Relaxed structures from a DFT study of Si on O's site in LaAlO3 (R-3c)

They can include metastable forms and reference structures, such as a clean host or a free molecule. Learned potentials proposed many of the starting structures, and made any amorphous part.

A periodic cell (Al16La16O47Si, charge +6), relaxed in r2SCAN with forces of up to 0.23 eV/Å left:
80
Lattice="-5.3688 3.0997 8.7405 -5.3688 -3.0997 -8.7405 0 -6.1993 8.7405" pbc="T T T"
La -5.81 -3.113 -5.686
O -4.254 -2.513 -3.273
O -6.882 -2.431 -3.253
O -5.537 -4.792 -3.21
Al -5.49 -3.224 -2.153
La -5.424 -6.223 -1.077
O -4.077 -3.995 -1.07
La -8.037 -1.601 -1.13
O -5.37 -1.569 -1.119
O -6.74 -3.821 -0.98
La -2.758 -1.555 -1.034
Al -2.694 -4.67 0.018
Al -5.392 -0.009 0.003
La -5.379 -3.138 1.034
O -4.081 -0.818 1.05
O -1.422 -0.826 0.991
O -5.41 -7.792 1.127
O -6.731 -5.425 1.096
O -2.776 -3.123 1.075
O -9.446 -0.866 1.053
O -6.772 -0.745 1.138
O -3.966 -5.575 1.151
O -8.199 -3.196 1.179
Al -8.007 -1.663 2.022
Al -5.448 -6.19 2.088
Al -2.757 -1.57 2.104
La -7.98 -4.733 3.249
La -2.706 -4.419 3.162
O -6.721 -2.413 3.22
O -1.333 -2.305 3.214
La -5.219 -0.065 3.189
O -2.765 0.027 3.178
O -3.556 -7.726 3.263
O -5.2 -4.774 3.285
O -4.028 -2.305 3.278
O -6.562 -6.999 3.368
O -8.931 -1.139 3.529
Si -8.705 0.265 4.231
Al -5.35 -3.149 4.348
Al -0.111 -3.147 4.445
O -7.177 0.536 4.769
O -1.375 -4.078 5.301
O -4.226 0.783 5.317
O -6.694 -3.982 5.429
O -8.08 -6.256 5.498
La -5.437 -6.21 5.522
O -9.363 -3.856 5.454
O -4.032 -3.863 5.471
O -5.435 -1.572 5.467
La -2.723 -1.585 5.483
O -2.87 -6.249 5.62
La -7.884 -1.901 5.722
Al -2.682 -4.639 6.54
Al -8.013 -4.731 6.56
Al -5.292 -0.066 6.574
O -2.589 -3.059 7.544
O -5.463 1.576 7.455
O -6.694 -5.481 7.623
O -1.329 -5.396 7.618
La -5.282 -3.16 7.649
O -3.999 -0.754 7.612
O -6.775 -0.677 7.553
O -9.374 -5.413 7.667
O -4.039 -5.343 7.725
O -7.955 -3.169 7.684
Al -2.693 -1.565 8.721
Al -5.397 3.077 8.69
La -8.031 -4.639 9.637
La -2.736 -4.626 9.727
O -4.012 -2.441 9.654
La -5.409 -0.015 9.712
O -6.65 -2.224 9.798
O -5.466 -4.667 9.908
Al -5.258 -3 10.844
O -4.984 -1.16 11.817
O -3.904 -3.772 11.938
O -6.451 -3.349 12.123
Al -2.736 -4.651 13.103
Al -7.626 -3.989 13.06
La -5.158 -2.989 14.294

A periodic cell (Al16La16O47Si, charge +6), relaxed in HSE06 with forces of up to 0.16 eV/Å left:
80
Lattice="-5.3688 3.0997 8.7405 -5.3688 -3.0997 -8.7405 0 -6.1993 8.7405" pbc="T T T"
La -5.657 -3.212 -5.139
Al -8.044 -1.535 -4.307
O -4.09 -2.295 -3.411
O -5.414 -4.69 -3.204
O -6.826 -2.403 -3.143
Al -5.378 -3.119 -2.122
O -3.944 -3.848 -1.158
La -2.724 -1.638 -1.198
La -5.361 -6.176 -1.095
La -8.035 -1.621 -1.147
O -6.59 -3.918 -0.959
O -5.398 -1.54 -1.039
Al -0.301 -0.125 -0.097
Al -7.979 -4.647 0.021
Al -2.661 -4.561 -0.027
O -1.731 -0.744 0.803
O -3.985 -5.562 1.022
O -8.033 -3.029 1.042
La -5.282 -3.2 1.102
O -2.793 -3.109 1.088
O -5.489 -7.973 1.238
O -6.709 -5.492 1.206
O -4.359 -0.884 1.237
Si -9.311 0.464 1.446
O -9.969 -0.997 1.533
O -7.688 -0.208 1.759
Al -2.738 -1.557 2.139
Al -5.342 -6.25 2.168
Al -8.054 -1.845 2.315
O -3.738 -7.778 2.795
O -6.522 -2.273 3.146
O -1.223 -2.322 3.145
O -2.68 0.02 3.246
O -5.106 -4.778 3.3
La -7.953 -4.74 3.313
La -2.583 -4.497 3.292
La -5.25 -0.005 3.313
O -3.881 -2.359 3.402
O -6.522 -6.972 3.486
O -9.152 -2.349 3.593
Al -10.671 -3.122 4.434
Al -5.293 -3.113 4.362
O -2.775 -6.16 5.281
O -6.735 -3.902 5.302
O -1.413 -3.83 5.335
O -6.826 0.641 5.328
O -4.099 0.808 5.385
La -5.332 -6.161 5.507
O -5.378 -1.574 5.484
La -2.685 -1.603 5.507
O -8.102 -6.219 5.643
O -4.078 -3.877 5.595
La -7.991 -1.604 5.581
O -9.475 -3.997 5.757
Al -7.892 -4.602 6.519
Al -2.615 -4.646 6.511
Al -5.346 0.01 6.517
O -1.125 -5.342 7.421
O -6.525 -5.359 7.641
O -7.861 -3.034 7.585
La -5.135 -2.967 7.563
O -3.921 -0.754 7.569
O -5.315 1.575 7.579
O -3.773 -5.534 7.682
O -2.6 -3.107 7.664
O -6.64 -0.706 7.685
O -9.175 -5.598 8.491
Al -5.141 -6.144 8.629
La -7.398 -4.166 9.625
O -5.157 -4.61 9.808
La -2.664 -4.627 9.848
O -3.98 -2.245 9.803
La -5.388 -0.074 9.792
O -6.593 -2.117 9.926
Al -5.161 -3.002 11.003
O -6.572 -3.885 12.017
O -3.832 -3.79 11.999
O -5.168 -1.524 12.093
Al -8.002 -4.58 13.098
La -5.331 -3.085 14.135

A periodic cell (Al16La16O47Si, charge +5, net moment 1 μB), relaxed in HSE06:
80
Lattice="-5.3688 3.0997 8.7405 -5.3688 -3.0997 -8.7405 0 -6.1993 8.7405" pbc="T T T"
La -5.489 -3.099 -5.458
O -5.218 -4.592 -3.361
O -6.704 -2.339 -3.268
O -4.077 -2.111 -3.132
Al -5.378 -3.069 -2.157
O -6.686 -4.014 -1.192
La -8.053 -1.566 -1.151
La -5.419 -6.201 -1.089
O -4.02 -3.784 -1.037
La -2.689 -1.533 -1.026
O -5.612 -1.544 -0.903
Al -8.011 -4.652 0.002
O -9.45 -0.998 0.948
O -6.677 -5.564 0.994
La -5.269 -3.162 1.054
O -7.695 -3.13 1.074
O -2.55 -3.13 1.075
O -4.025 -0.845 1.082
O -1.335 -0.762 1.091
O -5.218 -7.81 1.178
O -4.013 -5.347 1.172
O -6.996 -0.371 1.622
Al -8.257 -1.8 2.015
Al -2.599 -1.618 2.142
Al -5.378 -6.165 2.21
O -9.457 -2.548 3.113
O -5.618 -4.469 3.223
O -4.034 -2.36 3.215
O -6.714 -6.971 3.257
La -8.053 -4.716 3.29
La -2.688 -4.582 3.276
O -1.345 -2.33 3.303
Si -7.326 -0.01 3.281
La -4.774 0.003 3.283
O -2.564 -0.001 3.282
O -4.085 -6.764 3.442
O -7.007 -1.693 3.492
Al -7.967 -7.683 4.42
Al -2.884 -7.509 4.542
Al -5.271 -3.103 4.463
O -6.996 0.356 4.939
O -9.385 -3.959 5.389
O -3.979 -4.034 5.37
O -7.919 -6.171 5.485
O -2.332 -6.173 5.484
La -5.439 -6.136 5.514
O -6.69 -3.754 5.527
O -5.097 -1.573 5.495
La -2.57 -1.598 5.527
O -4.024 0.845 5.48
O -1.311 -3.738 5.566
La -8.173 -1.694 5.662
Al -8.046 -4.653 6.556
Al -2.643 -4.651 6.559
Al -5.274 -0.087 6.587
O -3.985 -5.565 7.532
O -5.619 1.538 7.46
O -9.392 -5.523 7.594
O -6.696 -0.876 7.553
O -6.695 -5.333 7.748
O -8.219 -3.105 7.65
La -5.323 -3.1 7.651
O -2.863 -3.102 7.652
O -1.318 -5.292 7.751
O -3.982 -0.634 7.769
Al -5.274 -6.116 8.714
Al -8.046 -1.553 8.745
Al -5.38 3.063 8.717
La -8.172 -4.516 9.637
O -5.098 -4.627 9.808
La -2.569 -4.607 9.773
O -6.692 -2.452 9.775
La -5.444 -0.069 9.784
O -3.977 -2.165 9.935
Al -5.269 -3.096 10.838
O -7.012 -4.526 11.807
O -4.032 -3.841 12.087
O -5.625 -1.74 12.081
Al -5.38 -0.04 13.09
La -5.268 -3.044 14.245

A periodic cell (Al16La16O47Si, charge +4), relaxed in HSE06:
80
Lattice="-5.3688 3.0997 8.7405 -5.3688 -3.0997 -8.7405 0 -6.1993 8.7405" pbc="T T T"
La -5.432 -3.096 -5.457
O -5.208 -4.595 -3.357
O -6.703 -2.351 -3.269
O -4.077 -2.094 -3.112
Al -5.383 -3.068 -2.153
O -6.696 -4.022 -1.192
La -5.419 -6.2 -1.088
La -8.069 -1.568 -1.148
O -4.03 -3.775 -1.033
La -2.705 -1.53 -1.026
O -5.628 -1.548 -0.901
Al -8.03 -4.652 0.003
Al -2.692 -4.654 0.003
O -9.451 -1.017 0.928
O -6.7 -5.573 0.998
O -7.709 -3.128 1.075
La -5.284 -3.14 1.069
O -2.55 -3.125 1.078
O -4.02 -0.846 1.08
O -1.334 -0.75 1.093
O -5.207 -7.806 1.173
O -4.032 -5.336 1.168
O -6.91 -0.396 1.578
Al -8.247 -1.779 2.032
Al -5.382 -6.161 2.209
Al -2.598 -1.602 2.152
O -9.439 -2.584 3.115
O -5.632 -4.468 3.217
O -4.019 -2.367 3.222
O -6.697 -6.984 3.26
La -8.067 -4.718 3.286
La -2.704 -4.578 3.28
O -1.328 -2.32 3.299
Si -7.419 -0.011 3.282
La -4.829 0.004 3.283
O -2.581 -0.002 3.283
O -4.066 -6.735 3.438
O -6.9 -1.731 3.48
Al -7.966 -7.698 4.412
Al -5.31 -3.078 4.443
Al -2.872 -7.53 4.528
O -6.912 0.379 4.983
O -9.405 -3.969 5.395
O -4.008 -4.039 5.368
O -7.918 -6.174 5.482
O -2.346 -6.174 5.483
La -5.44 -6.133 5.515
O -6.712 -3.746 5.527
O -5.086 -1.584 5.513
La -2.586 -1.587 5.518
O -4.019 0.847 5.484
O -1.333 -3.727 5.565
La -8.167 -1.674 5.628
Al -8.061 -4.651 6.559
Al -2.662 -4.65 6.559
Al -5.312 -0.075 6.56
O -4.003 -5.575 7.537
O -5.637 1.543 7.459
O -9.401 -5.532 7.591
O -6.71 -0.885 7.553
O -6.709 -5.324 7.749
O -8.243 -3.105 7.652
La -5.336 -3.099 7.652
O -2.886 -3.102 7.653
O -1.328 -5.282 7.751
O -4 -0.624 7.766
Al -5.312 -6.127 8.744
Al -5.385 3.062 8.713
La -8.165 -4.537 9.673
O -5.088 -4.615 9.791
La -2.585 -4.618 9.784
O -6.715 -2.459 9.778
La -5.444 -0.071 9.782
O -4.006 -2.159 9.939
Al -5.305 -3.119 10.857
O -6.909 -4.494 11.82
O -4.017 -3.833 12.079
O -5.642 -1.744 12.091
Al -5.384 -0.045 13.091
La -5.283 -3.066 14.231

A periodic cell (Al16La16O47Si, charge +3, net moment 1 μB), relaxed in HSE06:
80
Lattice="-5.3688 3.0997 8.7405 -5.3688 -3.0997 -8.7405 0 -6.1993 8.7405" pbc="T T T"
La -5.444 -3.081 -5.478
Al -8.02 -1.542 -4.347
O -5.145 -4.539 -3.435
O -6.726 -2.319 -3.231
O -4.082 -2.066 -3.092
Al -5.373 -3.078 -2.166
O -6.673 -4.097 -1.245
La -5.413 -6.18 -1.126
O -4.013 -3.783 -1.076
La -8.09 -1.565 -1.142
La -2.663 -1.538 -1.011
O -5.627 -1.59 -0.849
Al -2.694 -4.598 -0.022
Al -10.734 -0.019 0.022
O -7.801 -3.074 0.85
O -2.585 -3.049 1.031
O -5.217 -7.743 1.092
O -6.712 -5.493 1.072
O -4.029 -5.321 1.143
La -5.322 -3.153 1.092
O -9.457 -0.965 1.117
O -4.089 -0.784 1.149
O -1.391 -0.647 1.139
O -6.953 -0.427 1.573
Al -8.156 -1.917 2.081
Al -5.363 -6.206 2.212
Al -2.644 -1.572 2.184
Si -7.701 0.235 2.93
O -9.392 -2.649 3.137
O -6.719 -7.081 3.217
O -6.765 -2.41 3.229
O -4.005 -2.422 3.227
O -1.296 -2.345 3.239
La -8.02 -4.74 3.297
O -5.48 -4.693 3.334
La -2.72 -4.589 3.282
O -4.036 -6.878 3.42
La -5.03 -0.074 3.367
O -2.668 -0.074 3.38
Al -5.395 -3.109 4.361
Al -2.793 -7.522 4.663
O -7.955 -6.154 5.399
O -2.432 -5.987 5.371
O -9.435 -3.947 5.437
O -5.32 -1.482 5.369
La -5.432 -6.138 5.481
O -4.056 -3.874 5.476
O -6.725 -3.775 5.531
La -8.028 -1.583 5.515
La -2.653 -1.565 5.503
O -4.052 0.888 5.511
O -1.353 -3.628 5.582
O -6.826 0.81 5.556
Al -8.065 -4.643 6.507
Al -2.673 -4.61 6.571
Al -5.395 0.012 6.562
O -3.987 -5.61 7.529
O -9.365 -5.536 7.603
O -8.204 -3.064 7.602
La -5.341 -3.065 7.604
O -6.681 -0.898 7.611
O -4.007 -0.767 7.609
O -6.716 -5.376 7.688
O -1.3 -5.349 7.675
O -5.479 1.51 7.713
O -2.852 -3.173 7.754
Al -5.306 -6.125 8.714
Al -2.671 -1.575 8.711
La -8.162 -4.414 9.529
O -5.192 -4.554 9.707
La -2.635 -4.63 9.807
O -6.749 -2.389 9.836
La -5.432 -0.031 9.79
O -4.024 -2.119 9.943
Al -5.302 -3.092 10.849
O -6.924 -4.486 11.873
O -4.051 -3.911 12.014
O -5.636 -1.782 12.155
Al -5.371 -0.028 13.099
La -5.322 -3.079 14.261

A periodic cell (Al16La16O47Si, charge +2), relaxed in HSE06 with forces of up to 0.10 eV/Å left:
80
Lattice="-5.3688 3.0997 8.7405 -5.3688 -3.0997 -8.7405 0 -6.1993 8.7405" pbc="T T T"
La -5.408 -3.063 -5.501
Al -8.031 -1.556 -4.355
O -5.134 -4.537 -3.439
O -6.737 -2.328 -3.227
O -4.087 -2.056 -3.109
Al -5.37 -3.084 -2.177
O -6.663 -4.112 -1.249
La -5.39 -6.183 -1.126
O -4.001 -3.771 -1.085
La -8.093 -1.558 -1.132
La -2.66 -1.542 -1.014
O -5.628 -1.591 -0.858
Al -2.693 -4.607 -0.027
Al -10.729 -0.021 0.025
O -7.8 -3.082 0.836
O -2.584 -3.047 1.032
O -5.206 -7.749 1.11
O -6.715 -5.506 1.072
O -4.036 -5.314 1.135
La -5.321 -3.15 1.098
O -9.479 -1.02 1.099
O -4.1 -0.791 1.15
O -1.406 -0.636 1.129
O -6.974 -0.438 1.547
Al -8.124 -1.92 2.081
Al -5.356 -6.2 2.217
Al -2.649 -1.56 2.192
Si -7.777 0.217 2.956
O -9.363 -2.66 3.145
O -6.717 -7.085 3.22
O -6.726 -2.482 3.179
O -3.988 -2.435 3.237
O -1.275 -2.332 3.226
La -8.012 -4.743 3.3
O -5.487 -4.699 3.333
La -2.719 -4.597 3.28
La -5.116 -0.069 3.345
O -2.687 -0.075 3.379
O -4.037 -6.782 3.461
Al -5.392 -3.119 4.351
Al -2.783 -7.506 4.652
O -7.958 -6.158 5.401
O -2.416 -5.978 5.386
O -9.449 -3.958 5.447
O -5.339 -1.482 5.362
La -5.437 -6.141 5.476
O -4.067 -3.88 5.484
O -6.733 -3.774 5.522
La -8.005 -1.561 5.482
La -2.659 -1.547 5.484
O -4.062 0.892 5.511
O -1.362 -3.606 5.578
O -6.831 0.84 5.607
Al -8.067 -4.635 6.517
Al -2.669 -4.601 6.575
Al -5.396 0.018 6.564
O -3.978 -5.614 7.541
O -9.357 -5.545 7.611
O -8.205 -3.064 7.603
La -5.351 -3.065 7.603
O -6.668 -0.903 7.621
O -3.999 -0.767 7.595
O -6.701 -5.365 7.675
O -1.284 -5.327 7.679
O -5.48 1.513 7.717
O -2.865 -3.176 7.758
Al -5.312 -6.132 8.715
Al -2.669 -1.581 8.704
La -8.133 -4.447 9.579
O -5.201 -4.558 9.711
La -2.64 -4.636 9.816
O -6.747 -2.386 9.843
La -5.43 -0.029 9.797
O -4.03 -2.12 9.938
Al -5.307 -3.091 10.857
O -6.919 -4.479 11.901
O -4.048 -3.902 12.008
O -5.635 -1.775 12.157
Al -5.365 -0.019 13.101
La -5.32 -3.09 14.259

A periodic cell (Al16La16O47Si, charge +1, net moment 1 μB), relaxed in HSE06:
80
Lattice="-5.3688 3.0997 8.7405 -5.3688 -3.0997 -8.7405 0 -6.1993 8.7405" pbc="T T T"
La -5.509 -3.127 -5.489
Al -8.02 -1.559 -4.34
O -5.118 -4.584 -3.458
O -6.712 -2.382 -3.275
O -4.032 -2.091 -3.197
Al -5.354 -3.107 -2.213
O -6.668 -4.127 -1.275
La -5.368 -6.207 -1.106
O -4.006 -3.789 -1.115
La -8.089 -1.548 -1.112
La -2.655 -1.547 -1.12
O -5.613 -1.593 -0.909
Al -2.7 -4.601 -0.041
Al -10.725 -0.016 0.027
O -7.764 -3.099 0.841
O -6.712 -5.545 1.047
O -2.591 -3.023 0.996
O -5.154 -7.754 1.124
O -4.038 -5.28 1.128
La -5.316 -3.135 1.105
O -9.512 -1.056 1.07
O -4.158 -0.802 1.145
O -1.441 -0.607 1.132
O -7.053 -0.432 1.643
Al -8.18 -2.011 2.13
Al -5.342 -6.198 2.205
Al -2.712 -1.548 2.171
Si -8.073 -0.039 3.048
O -9.425 -2.852 3.063
O -6.681 -7.113 3.226
O -6.746 -2.494 3.24
O -4.018 -2.452 3.201
O -1.321 -2.284 3.248
La -8.017 -4.786 3.321
O -5.531 -4.702 3.324
La -2.68 -4.597 3.293
La -5.224 0.07 3.342
O -3.982 -6.673 3.409
O -2.775 -0.057 3.361
Al -5.384 -3.122 4.349
Al -2.646 -7.505 4.442
O -7.892 -6.18 5.439
La -5.358 -6.172 5.443
O -4.037 -3.902 5.447
O -5.282 -1.488 5.356
O -2.445 -6.047 5.456
O -9.405 -3.961 5.468
La -8.025 -1.642 5.486
La -2.691 -1.565 5.466
O -6.726 0.82 5.485
O -4.027 0.902 5.539
O -6.691 -3.787 5.587
O -1.352 -3.637 5.582
Al -5.385 0.015 6.543
Al -8.044 -4.67 6.574
Al -2.663 -4.609 6.574
O -3.981 -5.598 7.549
O -9.348 -5.571 7.624
La -5.356 -3.072 7.629
O -6.702 -0.897 7.556
O -4.024 -0.752 7.63
O -6.708 -5.386 7.748
O -1.282 -5.296 7.703
O -2.891 -3.166 7.734
O -8.2 -3.102 7.661
O -5.537 1.522 7.689
Al -5.297 -6.133 8.7
Al -2.671 -1.589 8.704
O -5.2 -4.57 9.744
La -8.036 -4.421 9.736
La -2.667 -4.624 9.819
O -6.722 -2.324 9.789
La -5.453 -0.056 9.79
O -4.029 -2.153 9.945
Al -5.356 -3.075 10.942
O -6.637 -3.937 11.96
O -3.976 -3.856 12.04
O -5.607 -1.662 12.162
Al -5.363 -0.045 13.089
La -5.343 -3.083 14.224

A periodic cell (Al16La16O47Si), relaxed in HSE06:
80
Lattice="-5.3688 3.0997 8.7405 -5.3688 -3.0997 -8.7405 0 -6.1993 8.7405" pbc="T T T"
La -5.468 -3.129 -5.516
Al -8.015 -1.563 -4.347
O -5.118 -4.585 -3.46
O -6.686 -2.365 -3.285
O -4.007 -2.102 -3.168
Al -5.35 -3.113 -2.216
O -6.68 -4.128 -1.288
La -5.356 -6.206 -1.105
O -4.023 -3.808 -1.102
La -8.09 -1.547 -1.108
La -2.653 -1.548 -1.116
O -5.61 -1.6 -0.898
Al -2.707 -4.617 -0.037
O -7.762 -3.105 0.843
O -6.702 -5.54 1.04
O -2.599 -3.024 0.996
O -9.498 -1.102 0.965
O -5.155 -7.762 1.109
O -4.04 -5.281 1.142
La -5.326 -3.129 1.114
O -4.141 -0.792 1.138
O -1.433 -0.614 1.14
O -7.012 -0.455 1.63
Al -8.205 -1.964 2.1
Al -5.341 -6.203 2.206
Al -2.718 -1.542 2.18
O -9.45 -2.834 3.031
Si -8.048 -0.054 3.12
O -6.691 -7.113 3.205
O -6.767 -2.549 3.229
O -4.034 -2.456 3.194
La -8.02 -4.763 3.315
O -5.525 -4.718 3.343
La -2.68 -4.617 3.289
O -1.342 -2.297 3.258
La -5.28 0.079 3.342
O -3.988 -6.697 3.412
O -2.786 -0.063 3.371
Al -5.39 -3.121 4.348
Al -2.611 -7.527 4.45
O -5.304 -1.468 5.345
O -7.882 -6.171 5.428
La -5.348 -6.188 5.434
O -2.469 -6.029 5.44
O -9.385 -3.943 5.448
O -4.031 -3.874 5.449
La -8.005 -1.618 5.471
La -2.691 -1.552 5.452
O -6.677 -3.785 5.603
O -1.341 -3.636 5.593
O -6.671 0.93 5.563
O -4 0.903 5.56
Al -8.043 -4.664 6.574
Al -2.668 -4.603 6.573
Al -5.381 0.031 6.552
O -3.998 -5.592 7.543
O -9.367 -5.566 7.594
La -5.368 -3.076 7.638
O -6.711 -0.896 7.555
O -4.033 -0.764 7.631
O -1.297 -5.308 7.703
O -2.893 -3.173 7.745
O -8.207 -3.117 7.678
O -5.546 1.515 7.706
O -6.718 -5.398 7.75
Al -5.307 -6.138 8.71
Al -2.672 -1.59 8.702
Al -5.357 3.069 8.753
O -5.2 -4.566 9.744
La -2.666 -4.631 9.83
La -8.049 -4.474 9.773
O -6.721 -2.325 9.787
La -5.461 -0.051 9.78
O -4.024 -2.158 9.949
Al -5.356 -3.067 10.943
O -6.642 -3.892 11.961
O -3.985 -3.853 12.047
O -5.599 -1.651 12.162
Al -5.36 -0.037 13.083
La -5.344 -3.084 14.22

A periodic cell (Al16La16O47Si, charge -1, net moment 1 μB), relaxed in HSE06:
80
Lattice="-5.3688 3.0997 8.7405 -5.3688 -3.0997 -8.7405 0 -6.1993 8.7405" pbc="T T T"
La -5.566 -3.101 -5.482
O -5.104 -4.582 -3.396
O -6.763 -2.439 -3.301
O -4.072 -1.993 -3.089
Al -5.344 -3.09 -2.203
O -6.647 -4.112 -1.226
La -5.345 -6.202 -1.094
O -3.964 -3.777 -1.093
La -8.05 -1.555 -1.104
La -2.678 -1.542 -1.08
O -5.582 -1.613 -1.026
Al -2.69 -4.647 -0.002
Al -10.717 -0.026 0.011
Al -5.386 -0.025 0.01
O -9.465 -1.16 0.864
O -6.744 -5.646 1.015
O -7.77 -3.208 0.969
O -4.07 -5.308 1.109
La -5.334 -3.11 1.098
O -2.553 -3.085 1.067
O -4.094 -0.886 1.1
O -6.774 -0.69 1.076
O -1.414 -0.636 1.128
O -5.118 -7.804 1.168
Al -8.081 -1.816 2.035
Al -5.34 -6.205 2.207
Al -2.708 -1.556 2.184
O -9.361 -2.742 3.077
O -6.677 -7.097 3.249
O -6.616 -2.36 3.195
La -8.028 -4.701 3.273
O -5.579 -4.659 3.251
La -2.662 -4.613 3.288
O -3.963 -2.465 3.255
O -1.304 -2.23 3.281
Si -8.277 -0.001 3.261
La -5.407 0.001 3.298
O -2.852 -0.018 3.3
O -3.976 -6.589 3.461
Al -10.708 -3.103 4.346
Al -5.378 -3.12 4.338
Al -2.697 1.551 4.376
Al -2.65 -7.51 4.521
O -4.084 -3.976 5.442
O -5.254 -1.515 5.413
O -7.907 -6.19 5.452
La -5.383 -6.169 5.47
O -2.421 -6.062 5.541
O -9.435 -3.978 5.455
O -6.746 -3.758 5.502
La -8 -1.586 5.518
La -2.708 -1.543 5.461
O -4.07 0.909 5.493
O -1.377 -3.631 5.552
O -6.736 0.785 5.572
Al -8.053 -4.652 6.551
Al -2.673 -4.601 6.592
Al -5.378 0.035 6.566
O -3.982 -5.571 7.635
O -9.334 -5.545 7.628
La -5.386 -3.105 7.65
O -6.647 -0.922 7.632
O -3.98 -0.659 7.645
O -5.586 1.586 7.632
O -6.65 -5.307 7.653
O -1.276 -5.219 7.75
O -8.2 -3.112 7.661
O -2.933 -3.116 7.667
Al -2.671 -1.6 8.703
La -2.712 -4.656 9.829
La -8.033 -4.593 9.763
O -5.24 -4.641 9.837
O -6.757 -2.417 9.819
La -5.403 -0.05 9.814
O -4.076 -2.198 9.878
Al -5.372 -3.086 10.958
O -3.96 -3.77 12.032
O -6.603 -3.886 12.082
O -5.581 -1.582 12.087
La -5.334 -3.1 14.213

A periodic cell (Al16La16O47Si, charge -2), relaxed in HSE06 with forces of up to 0.12 eV/Å left:
80
Lattice="-5.3688 3.0997 8.7405 -5.3688 -3.0997 -8.7405 0 -6.1993 8.7405" pbc="T T T"
La -5.524 -3.097 -5.461
O -5.135 -4.583 -3.37
O -6.785 -2.439 -3.284
O -4.097 -1.933 -3.037
Al -5.345 -3.081 -2.195
O -6.638 -4.113 -1.202
La -5.328 -6.202 -1.092
O -3.95 -3.779 -1.098
La -8.043 -1.553 -1.109
La -2.671 -1.547 -1.075
O -5.571 -1.63 -1.033
Al -10.712 -0.023 0.011
Al -5.378 -0.04 -0.011
O -9.462 -1.144 0.871
O -6.758 -5.65 1.025
O -7.803 -3.215 0.978
O -6.759 -0.753 0.967
O -4.083 -5.305 1.099
La -5.34 -3.107 1.088
O -2.551 -3.091 1.076
O -4.091 -0.893 1.102
O -1.414 -0.642 1.114
O -5.128 -7.8 1.166
Al -8.045 -1.773 2.024
Al -5.34 -6.207 2.207
Al -2.7 -1.553 2.191
O -9.345 -2.73 3.093
O -6.579 -2.378 3.145
O -6.673 -7.088 3.262
La -8.025 -4.684 3.268
O -5.567 -4.663 3.252
La -2.653 -4.625 3.286
O -3.94 -2.471 3.274
O -1.29 -2.229 3.274
Si -8.255 -0.014 3.296
La -5.447 0.001 3.27
O -2.844 -0.016 3.295
O -3.976 -6.59 3.452
Al -10.708 -3.096 4.348
Al -5.377 -3.118 4.332
Al -2.704 1.547 4.366
Al -2.683 -7.528 4.532
O -5.271 -1.518 5.411
La -2.709 -1.538 5.45
O -7.927 -6.191 5.451
La -5.396 -6.163 5.462
O -2.435 -6.058 5.54
O -9.457 -3.978 5.471
O -4.104 -3.975 5.459
O -6.768 -3.76 5.47
O -1.393 -3.633 5.538
La -8.023 -1.565 5.506
O -4.091 0.908 5.47
O -6.759 0.794 5.607
Al -8.058 -4.646 6.552
Al -2.676 -4.601 6.592
Al -5.382 0.034 6.562
O -9.325 -5.543 7.636
O -6.628 -5.303 7.621
La -5.4 -3.101 7.648
O -3.967 -0.66 7.622
O -5.565 1.588 7.632
O -3.969 -5.57 7.654
O -1.265 -5.214 7.74
O -8.191 -3.114 7.662
O -2.93 -3.117 7.665
O -6.628 -0.921 7.657
Al -8.053 -1.56 8.744
Al -2.675 -1.602 8.7
La -8.018 -4.655 9.806
O -5.26 -4.657 9.845
La -2.708 -4.667 9.843
O -6.765 -2.427 9.834
La -5.389 -0.034 9.826
O -4.095 -2.205 9.853
Al -5.375 -3.082 10.959
O -3.949 -3.759 12.01
O -6.592 -3.843 12.119
O -5.561 -1.563 12.073
La -5.345 -3.107 14.205

A periodic cell (Al16La16O47Si, charge +6), relaxed in DD-RSH-CAM with forces of up to 0.15 eV/Å left:
80
Lattice="-5.3688 3.0997 8.7405 -5.3688 -3.0997 -8.7405 0 -6.1993 8.7405" pbc="T T T"
La -5.662 -3.205 -5.133
Al -8.048 -1.53 -4.305
O -4.088 -2.294 -3.407
O -5.417 -4.688 -3.204
O -6.823 -2.396 -3.143
Al -5.377 -3.117 -2.117
O -3.945 -3.853 -1.156
La -2.723 -1.639 -1.195
La -5.361 -6.174 -1.1
La -8.041 -1.616 -1.15
O -6.594 -3.906 -0.958
O -5.389 -1.534 -1.044
Al -0.307 -0.128 -0.085
Al -7.982 -4.644 0.019
Al -2.658 -4.56 -0.027
O -1.734 -0.744 0.809
O -3.989 -5.565 1.018
O -8.041 -3.038 1.049
La -5.272 -3.2 1.101
O -2.79 -3.11 1.086
O -6.713 -5.491 1.195
O -4.352 -0.874 1.227
O -5.483 -7.973 1.256
O -9.996 -0.994 1.54
Si -9.313 0.444 1.456
O -7.708 -0.24 1.743
Al -2.739 -1.558 2.137
Al -5.358 -6.239 2.154
Al -8.048 -1.862 2.322
O -3.72 -7.817 2.798
O -6.522 -2.281 3.149
O -1.229 -2.323 3.154
O -5.107 -4.78 3.292
La -7.955 -4.745 3.31
La -2.583 -4.495 3.291
La -5.245 -0.003 3.314
O -2.683 0.021 3.25
O -3.891 -2.354 3.39
O -6.526 -6.968 3.481
O -9.155 -2.347 3.591
Al -10.668 -3.124 4.433
Al -5.288 -3.107 4.363
O -2.773 -6.164 5.281
O -6.72 -3.901 5.299
O -1.399 -3.841 5.343
O -6.826 0.647 5.326
O -4.097 0.815 5.392
La -5.327 -6.158 5.5
O -5.371 -1.568 5.484
La -2.685 -1.601 5.504
O -8.096 -6.21 5.639
O -4.062 -3.868 5.584
La -7.986 -1.602 5.588
O -9.458 -3.988 5.755
Al -7.874 -4.59 6.502
Al -2.61 -4.644 6.514
Al -5.344 0.014 6.518
O -1.131 -5.343 7.438
O -6.526 -5.361 7.637
O -7.855 -3.04 7.589
La -5.137 -2.965 7.562
O -3.926 -0.75 7.571
O -5.324 1.576 7.585
O -3.779 -5.52 7.672
O -2.6 -3.099 7.655
O -6.641 -0.702 7.683
O -9.19 -5.614 8.519
Al -5.131 -6.14 8.619
La -7.406 -4.179 9.631
O -5.16 -4.611 9.803
La -2.669 -4.628 9.849
O -3.979 -2.251 9.799
La -5.387 -0.077 9.794
O -6.6 -2.126 9.923
Al -5.16 -3 11.002
O -6.571 -3.88 12.016
O -3.839 -3.793 12.002
O -5.166 -1.523 12.09
Al -7.997 -4.578 13.101
La -5.33 -3.078 14.14
